DFT results

Q: What does DFT-PBEsol give for CoS (F-43m) (remark: without LO-TO splitting)?
A: The highest optical phonon frequency at Γ is 415 cm⁻¹.

Task: estimate the DFT-r2SCAN result for Rb4AuI2Cl (P2/m) (on the lattice of Cs4AuI2Cl).
Answer: lowest zone-centre optic mode frequency (negative when imaginary) 25.91 cm⁻¹, average high-frequency dielectric constant 2.554 and n∞ (orientational average) 1.598

Task: estimate the DFT-r2SCAN result for Ti2GaN (#166).
Answer: lowest zone-centre optic mode frequency (negative when imaginary) 133.8 cm⁻¹

Task: estimate the DFT-r2SCAN result for AlGa3P4 (#156) (+3.6% shear strain between [0001] and [1-100]).
Answer: calculated direct band gap 1.847 eV

Task: estimate the HSE12s result for Y2AgSi (#225) (on the lattice of La2AgSi).
Answer: calculated band gap 0.00 eV

Task: estimate the EV93 result for K2ZnO2 (#139) (remark: doubtful).
Answer: hole effective mass (harmonic mean over directions) 2.985 m_e

Task: estimate the r2SCAN+rVV10 result for TlGaAl3As5 (Imm2).
Answer: hole effective mass (harmonic mean over directions) 0.175 m_e

Q: What does MS-B86bl give for AlGa2Ge (#123) (remark: doubtful)?
A: The ⟨vF⟩ is 11.60 10⁵ m/s.

Task: estimate the SevenNet-l3i5 (machine-learned potential) result for BaSrCl4 (#166).
Answer: mean atomic volume 31.5 Å³ per atom

Q: What does SG4 give for K3H2F (Immm) (at 3 GPa)?
A: The static relative permittivity is 5.9.

Q: What does DFT-HSE06 give for MnGa4 (Im-3m) (+2% biaxial strain in the (111) plane, other dimensions held)?
A: The magnetic moment per atom is 0.00 Bohr magnetons per atom.

In experiments on unstrained MgTiO3 (geikielite (hexagonal), R-3), the refractive index is 2.19 (mean index).
Q: What does HSE06+BSE give for geikielite (magnesium titanium trioxide) (+2% biaxial strain in the (11-20) plane)?
A: The binding energy of the lowest zero-momentum exciton is 0.914 eV, the first bright exciton energy EX is 4.296 eV and the refractive index at λ = 589 nm from the Bethe–Salpeter equation is 2.225.

Measurements on unstrained GaP (F-43m) find a volume of 20.24 Å³/atom (diffraction).
Q: What does GFN1-xTB (tight binding) give for hexagonal gallium monophosphide (-1.5% biaxial strain in the (11-20) plane)?
A: The mean atomic volume is 22.1 Å³ per atom.

Task: estimate the BEEF-vdW result for BaAlAgGe2 (#119).
Answer: density of states N(E) averaged over approximately EF ± 0.2 eV 0.422 states/eV per atom

Experiment gives MgZnO2 (alloy, P63mc) a band gap of 4.5 eV (film).
Q: What does WC give for MgZnO2 (#65) (+1.5% biaxial strain in the (001) plane)?
A: The calculated band gap is 1.93 eV.

Task: estimate the DFT-r2SCAN result for Rh3PdGa2 (#10).
Answer: mean atomic volume 13.9 Å³ per atom